Calculated properties

## Sn3Pd2RuMg3 (P-62m)
HSE results
calculated energy gap: 0.00 eV

## C14H14O2 (P-1)
HSE results
calculated energy gap: 4.81 eV

## AuAgTe2S2 (P2/c)
r2SCAN+rVV10 results
calculated energy gap: 0.00 eV

## Y3PS2 (Immm)
HSE results
calculated energy gap: 0.00 eV

## U2CsO6 (Imma)
HSE results
calculated energy gap: 2.88 eV

## NpLiAsO (P4/nmm)
r²SCAN results
calculated energy gap: 0.00 eV

## IrHf2N2 (I4/mmm)
r²SCAN results
calculated energy gap: 0.00 eV

## YKGeSe4 (P21)
r2SCAN+rVV10 results
calculated energy gap: 2.05 eV

## CoNiCsCl6 (P312)
r2SCAN+U+rVV10 results
calculated energy gap: 2.18 eV

## Ca2AlF8 (C2/m)
HSE results
calculated energy gap: 1.91 eV

## Mn2IrPt5 (Pbam)
r²SCAN results
calculated energy gap: 0.00 eV

## HfEr2S5 (Pnma)
HSE results
remark: 4f levels left out
calculated energy gap: 2.07 eV

## ZnBaF4 (Cmc21)
GW (G₀W₀@r2SCAN) results
calculated energy gap: 8.95 eV

## Pt3Fe2Ti (Pmmm)
HSE results
calculated energy gap: 0.00 eV

## (UO2)2(C2O4)(OH)2·2H2O (P-1)
HSE results
calculated energy gap: 4.26 eV

## IrNiCsBr6 (P312)
HSE results
calculated energy gap: 3.20 eV

## Bi2Pd3Se2 (C2/m)
r²SCAN results
calculated energy gap: 0.00 eV
experiment: band gap = 0 eV (a metal, no gap)

## MgTiF6 (Fm-3m)
HSE results
calculated energy gap: 6.86 eV

## CrCsGeTe3 (P21/m)
HSE results
calculated energy gap: 0.93 eV

## LaGdN2 (R-3m)
HSE results
calculated energy gap: 0.91 eV

## RbYMgTe3 (Cmcm)
HSE results
calculated energy gap: 2.39 eV

## Na5GeAs3 (P21/c)
r²SCAN results
calculated energy gap: 1.02 eV

## CaO2 (Cmcm)
HSE results
calculated energy gap: 4.43 eV

## InHTe (C2/m)
HSE results
calculated energy gap: 1.95 eV

## AmFr4O4 (C2/m)
HSE results
calculated energy gap: 1.71 eV

## SrGeSe3 (C2/m)
HSE results
calculated energy gap: 1.98 eV

## NbNaRb2S4 (P-1)
r2SCAN+rVV10 results
calculated energy gap: 2.49 eV

## Na3Sm2TmSe6 (C2/m)
HSE results
remark: 4f levels left out
calculated energy gap: 2.58 eV

## Ba2FeGe2O7 (P-421m)
HSE results
calculated energy gap: 2.47 eV

## CdCe3K3S8 (C2/m)
HSE results
calculated energy gap: 1.39 eV

## PuIn2AuO8 (C2/m)
r2SCAN+U results
calculated energy gap: 0.91 eV

## YTeBr (Pmmn)
HSE results
calculated energy gap: 1.97 eV